At the HSE06 level, a (010)-oriented surface of ordered PbSe0.6Te0.4 in Immm, orthorhombic (slab thickness = 9.4 Å) shows a theoretical min. direct gap of 1.069 eV. According to HSE06, a (110)-oriented surface of SnPtO4 in I41md, tetragonal (slab thickness = 4.6 Å) has a theoretical min. direct gap of 2.180 eV. At the HISS level, a (100)-oriented surface of orthorhombic AgInSe2 (slab thickness = 7.3 Å) shows a theoretical min. direct gap of 2.278 eV. In experiments on bulk AgInSe2 (I-42d), the band gap is 1.2 eV. At the r²SCAN+D3(BJ) level, a (100)-oriented surface of Li4CuNCl2 in Immm, orthorhombic (slab thickness = 3.6 Å) shows a theoretical min. direct gap of 1.943 eV. At the HSE12s level, the (100) surface of K2NaTiOF5 in I4mm (8.8 Å film) shows a theoretical min. direct gap of 6.288 eV. According to HSE06, a (11-20)-oriented surface of Tl2GeF6 in P-3m1, trigonal (slab thickness = 5.8 Å) has a theoretical min. direct gap of 5.927 eV. At the HLE17 level, a (11-20)-oriented surface of ordered Mg0.8Zn0.2Se in R3m, rhombohedral (slab thickness = 6.2 Å) shows a theoretical min. direct gap of 3.256 eV. According to r2SCAN, a (100)-oriented surface of ordered In0.2Al0.8P in I-4, tetragonal (slab thickness = 4.4 Å) has a theoretical min. direct gap of 1.096 eV. According to HISS, CoCl3 in C2/m has a theoretical min. direct gap of 4.047 eV. According to LDA, a (010)-oriented surface of Tl2Cu2ZrS4 in C2/m, monoclinic (slab thickness = 3.7 Å) has a theoretical min. direct gap of 0.956 eV. At the GW (G0W0 from PBE) level, a (100)-oriented surface of ordered BaSe0.5Te0.5 in Pmmn, orthorhombic (slab thickness = 11.9 Å) shows a theoretical min. direct gap of 2.826 eV. At the HSE06+D3 level, a sheet of BiSeI in P21/m (1 layer) shows a theoretical min. direct gap of 2.684 eV and a hole eff. mass (directional harmonic avg.) of 0.827 mₑ. As measured, BiSeI (Pnma) has a smallest direct gap of 1.39 eV (film, room-temperature photoluminescence peak). At the r²SCAN+rVV10 level, a (100)-oriented surface of CaHOF in Pmn21, orthorhombic (slab thickness = 10.6 Å) shows a theoretical min. direct gap of 4.880 eV. At the r2SCAN level, the (100) surface of Cd2SnGeAs4 in I-42m (8.8 Å film) (remark: doubtful: the gap is so narrow that the bands may be crossed or inverted) shows a theoretical min. direct gap of 0.126 eV. According to PBEsol, ordered K0.5Li0.5Br in Cmcm, orthorhombic has a theoretical min. direct gap of 4.298 eV. At the HSE12+SOC level, a (11-20)-oriented surface of Li4SrBi2 in R-3m, rhombohedral (slab thickness = 4.8 Å) shows a theoretical min. direct gap of 0.920 eV. According to HSE06+D3, a sheet of AsNbO4 in P-1 (2 layers) has a theoretical min. direct gap of 4.308 eV. According to HISS+SOC, a (100)-oriented surface of ordered AlP0.8Sb0.2 in I-4, tetragonal (slab thickness = 4.4 Å) has a theoretical min. direct gap of 0.925 eV. At the HISS level, CdHg4SeTe4 in Imm2, orthorhombic shows a theoretical min. direct gap of 0.424 eV. According to HSE06, NaBeP in P63/mmc, hexagonal has a theoretical min. direct gap of 2.461 eV. At the rev-vdW-DF2 level, a (010)-oriented surface of BaN6 in P21/m, monoclinic (slab thickness = 10.8 Å) shows a theoretical min. direct gap of 3.739 eV. At the HSE06 level, a (11-20)-oriented surface of Mg2CdZnTe4 in R3m, rhombohedral (slab thickness = 9.0 Å) shows a theoretical min. direct gap of 2.821 eV. According to HSE12s+SOC, a free-standing 2D crystal of TaMoSe4 in Cm, monoclinic (2L) has a theoretical min. direct gap of 0.213 eV. At the HSE12s+SOC level, a (001)-oriented surface of IrBiSe in P213, cubic (slab thickness = 9.4 Å) shows a theoretical min. direct gap of 0.551 eV. At the r2SCAN level, a (11-20)-oriented surface of Zn5S2SeTe2 in R3m, rhombohedral (slab thickness = 4.0 Å) shows a theoretical min. direct gap of 3.193 eV. According to HSE06, the (100) surface of RaAgSF in P4/nmm (8.6 Å film) has a theoretical min. direct gap of 2.435 eV. At the MS0 level, a (11-20)-oriented surface of Mg2Zn3STe4 in R3m, rhombohedral (slab thickness = 4.3 Å) shows a theoretical min. direct gap of 2.976 eV. At the r²SCAN+D3(BJ) level, a sheet of Hf2SnS5Se in Cm (1 layer) shows a theoretical min. direct gap of 1.627 eV. At the HSE06+D3 level, a sheet of ScSb5Se6Te3 in Cm (2 layers) shows a theoretical min. direct gap of 0.626 eV. According to r²SCAN+SOC, Cs3K2AuAs2 in R-3m, rhombohedral has a theoretical min. direct gap of 1.435 eV. At the HSE06 level, a (100)-oriented surface of GaB4As5 in Imm2, orthorhombic (slab thickness = 3.5 Å) shows a theoretical min. direct gap of 2.126 eV. At the SG4 level, Pb2SnSTe2 in P-3m1, trigonal shows a theoretical min. direct gap of 0.301 eV.